When GeN₄SiZn₂ in Pc, No. 7 (biaxial ε_∥ = -2%, (001) plane) is calculated with PBEsol, the a-axis lattice constant is 5.007 Å, the b lattice parameter is 5.235 Å, the unit-cell parameter c is 8.134 Å, the density is 5.672 g cm⁻³, the average nearest-neighbor distance is 1.820 Å and the min. Zn–1NN distance is 2.004 Å.
When Ag₆InSi in P4/mmm, No. 123 (biaxial ε_∥ = +0.5%, (001) plane) is calculated with r2SCAN, the a-axis lattice constant is 4.149 Å, the unit-cell parameter c is 8.162 Å, the density is 9.336 g cm⁻³, the average nearest-neighbor distance is 2.870 Å, the min. In–1NN distance is 2.934 Å and the longest In–neighbour distance in the first coordination sphere is 2.973 Å.
Experimentally, unstrained Ge2La2Mg (P4/mbm) has a = 7.591, c = 4.486 Å (powder X-ray diffraction). When Ge₂La₂Mg in P4/mbm, No. 127 (-3% [110] uniaxial strain) is calculated with PBEsol, the a-axis lattice constant is 7.406 Å, the unit-cell parameter c is 4.511 Å, the density is 6.007 g cm⁻³, the average nearest-neighbor distance is 2.831 Å, the min. La–1NN distance is 3.067 Å and the longest La–neighbour distance in the first coordination sphere is 3.880 Å.
As measured, unstrained O2Zr (P42/nmc) has a = 3.596, c = 5.177 Å (diffraction). As measured, unstrained O2Zr (tetragonal, P42/nmc) has a density of 6.1 g/cm³ (theoretical density). We ran PBE on O₂Zr in P4₂/nmc, No. 137 (biaxial ε_∥ = +3.6%, (001) plane) and found that its a-axis lattice constant is 3.753 Å, its unit-cell parameter c is 5.216 Å, its density is 5.570 g cm⁻³, its average nearest-neighbor distance is 2.114 Å, its min. Zr–1NN distance is 2.114 Å and its longest Zr–neighbour distance in the first coordination sphere is 2.114 Å.